Calculated properties

VI3 [P63/mcm] / r2SCAN+U+rVV10 / G: 7 GPa / elastic modulus (E): 18 GPa
TiMoMn2 [Fm-3m] / r2SCAN / G: 121 GPa / elastic modulus (E): 311 GPa
cubic Fe4GeTi3 [Im-3m, #229] / PBEsol / G: 118 GPa / elastic modulus (E): 300 GPa
Ti6Mn6Fe3Ga2Si [C2/m] / r2SCAN / G: 84 GPa / elastic modulus (E): 198 GPa
orthorhombic Cu3O6V [Cmc21, #36] / r2SCAN+U / G: 32 GPa / elastic modulus (E): 82 GPa
V4Co2BeB12 [Immm] / r2SCAN / G: 203 GPa / elastic modulus (E): 493 GPa
triclinic Fe4MgO5 [P-1, #2] / r2SCAN+U / G: 71 GPa / elastic modulus (E): 187 GPa
monoclinic MoO7Pt2 [P21/c, #14] / PBEsol / G: 82 GPa / elastic modulus (E): 210 GPa
tetragonal FeLiO6Si2 [I-42d, #122] / r2SCAN+U / G: 30 GPa / elastic modulus (E): 74 GPa
Cu3Be [Fm-3m] / r2SCAN / G: 35 GPa / elastic modulus (E): 98 GPa
rhombohedral chromium(III) sulfide / r2SCAN / G: 56 GPa / elastic modulus (E): 133 GPa
Ti4Fe2Pd3Sn4 [P42/nmc] / r2SCAN / G: 55 GPa / elastic modulus (E): 144 GPa
monoclinic Cu2S3SeSiZn [Cm, #8] / r2SCAN / G: 36 GPa / elastic modulus (E): 96 GPa
monoclinic O9V3Zr [Cc, #9] / r2SCAN+U / G: 24 GPa / elastic modulus (E): 59 GPa
trigonal Cr2Mo4O9 [P-3, #147] / r2SCAN+U / G: 80 GPa / elastic modulus (E): 212 GPa
tetragonal O6TcTe2 [P4bm, #100] / r2SCAN / G: 43 GPa / elastic modulus (E): 106 GPa
CoPdP [Pnma] / r2SCAN / G: 78 GPa / elastic modulus (E): 208 GPa
beta-MoB [Cmcm] / r2SCAN / G: 207 GPa / elastic modulus (E): 512 GPa [lab value: MoB (α, I41/amd): Young's modulus 345 GPa (298 K)]
tetragonal F8PbZr [I-4m2, #119] / r2SCAN / G: 36 GPa / elastic modulus (E): 94 GPa
triclinic AgF10H2Na3O2Sn2 [P1, #1] / r2SCAN / G: 16 GPa / elastic modulus (E): 43 GPa
orthorhombic BCo4Ni [Cmcm, #63] / r2SCAN / G: 100 GPa / elastic modulus (E): 260 GPa
AlB2-type CrB2 [P6/mmm] / r2SCAN / G: 198 GPa / elastic modulus (E): 460 GPa [lab value: shear modulus 175 GPa (single crystal, 300 K, rectangular parallelepiped resonance), Young's modulus 540 GPa]
cubic Hg6Po4S4Si [F-43m, #216] / r2SCAN+rVV10 / G: 10 GPa / elastic modulus (E): 28 GPa
SrLa2SnTe2 [P-3m1] / r2SCAN / G: 27 GPa / elastic modulus (E): 66 GPa